Calculated properties

At the G0W0+BSE level, zincblende beryllium monosulfide (biaxial ε_∥ = -0.5%, (111) plane) shows an index of refraction n at a wavelength of 589 nm accounting for electron-hole attraction of 2.420.
According to N12, tetragonal AuLaYZn [No. 99] has an average DOS within approximately ±0.2 eV of the Fermi level of 0.884 states/eV per atom, an average Fermi velocity of 2.968 10⁵ m/s, a Hill-averaged shear modulus G_H of 30.81 GPa, a Young's modulus (Voigt–Reuss–Hill average) of 79.93 GPa, an elastic stiffness coefficient c11 of 95.52 GPa and an elastic stiffness coefficient c12 of 51.13 GPa.
At the M05 level, monoclinic Ag4InSe8Y3 [No. 12] (lattice fixed to that of Y3Ag4InS8) shows a computed E_g of 2.36 eV.
According to GFN1-xTB (tight binding), wurtzite boron monophosphide [No. 186] (remark: without LO-TO splitting) has a maximum zone-center phonon frequency (no LO-TO splitting) of 789 cm-1. Measurements on BP (zinc blende, F-43m) find a highest zone-centre phonon of 794 cm⁻¹ (300 K, Raman scattering).
At the r2SCAN+D3(BJ)+SOC level, HfZrSn2S8 [Cm] shows a computed E_g of 1.39 eV.
According to PBEsol, triclinic As5Ba3N8O6P [No. 1] (remark: doubtful: the cell isn't fully relaxed) has a mean high-frequency relative permittivity of 4.298 and a polarization-averaged long-wavelength refractive index of 2.073.
At the r2SCAN level, TiZnAl [Immm] shows an average DOS within approximately ±0.2 eV of the Fermi level of 0.358 states/eV per atom, a directionally averaged bare plasma frequency of 2.487 eV and a ρ_0λ averaged over transport directions of 29.21 10⁻¹⁶ Ω m².
At the HSE06 level, ZnWO4 [P2/c] shows a ΔH_f of -1.96 eV/atom. In the lab, it shows a formation enthalpy of -1231 kJ/mol (298 K, Kubaschewski's thermochemical tables).
At the r2SCAN level, Ti4Pt4PbSi3 [I-42m] shows a D_calc of 9.843 g/cc, a mean NN distance of 2.528 Å, a cell parameter a of 5.971 Å, a lattice parameter c of 11.95 Å and a Pb-site bond length averaged over the 4 nearest neighbours of 2.722 Å.
According to rVV10, trigonal ordered Ga0.875Al0.125S [No. 156] has a hole effective mass m_h* harmonically averaged over directions of 0.399 m0.
According to r2SCAN, ZnIn2SnN4 [I-4] (on the lattice of ZnGa2SnN4) has a mean NN distance of 1.964 Å and an In-site bond length averaged over the 4 nearest neighbours of 2.054 Å.
At the r2SCAN level, orthorhombic tantalum disilicide [No. 63] shows a D_calc of 8.796 g/cc, a mean NN distance of 2.513 Å, a cell parameter a of 3.537 Å, a b of 14.24 Å, a lattice parameter c of 3.556 Å and a Ta-site bond length averaged over the 10 nearest neighbours of 2.707 Å. As measured, TaSi2 (hexagonal, P6222) has a density of 9.14 g/cm³ (theoretical density).
According to PET-OMat-S (machine-learned potential), trigonal BeCd2Te6Zn3 [No. 156] has a ΔH_f of -0.41 eV/atom.
At the r2SCAN-L level, tetragonal Hf3Mo2Pd [No. 123] shows an average DOS within approximately ±0.2 eV of the Fermi level of 0.972 states/eV per atom.
At the PBEsol level, orthorhombic BMgRh3 [No. 38] shows a room-temperature resistivity of 13.2 μΩ·cm.
At the r2SCAN level, tetragonal AsCuGa2S2 [No. 119] (+2% uniaxial strain parallel to [100]) shows an E_strained − E_unstrained of 2.663 meV atom⁻¹ and a uniaxial normal stress (compression negative) of 2.163 GPa.
According to WC, tetragonal ordered Sr0.5Ca0.5HfN2 [No. 99] (biaxial ε_∥ = +1.6%, (001) plane) has a computed E_g of 1.44 eV.
According to HSE06, monoclinic RhV [No. 10] (biaxial ε_∥ = -1%, (001) plane) has a lowest ω_opt(Γ) (< 0 if imaginary) of 129.0 cm-1.
At the PET-OMat-S (machine-learned potential) level, hexagonal C2GeSZr4 [No. 187] shows an atomic volume of 16.1 Å^3/atom.
According to SevenNet-0 (machine-learned potential), InTi2AlSb4 [R3m] has an atomic volume of 29.1 Å^3/atom.
At the r2SCAN level, tetragonal AlCaMgSi2 [No. 119] shows an out-of-plane (c-axis) ρλ product of 9.084 10⁻¹⁶ Ω m².
At the SevenNet-0 (machine-learned potential) level, delafossite copper indium oxide (sheared by +1.2% between the [0001] and [1-100] axes) shows an E_strained − E_unstrained of 0.074 meV atom⁻¹ and a shear stress of 0.136 GPa.
According to HSE06, orthorhombic Al3CuPtTi [No. 25] has a computed E_g of 0.00 eV.
According to PET-MAD-S 1.6 (machine-learned potential), monoclinic ordered Cs0.5Na0.5GeF3 [No. 6] (remark: without LO-TO splitting) has a maximum zone-center phonon frequency (no LO-TO splitting) of 556 cm-1.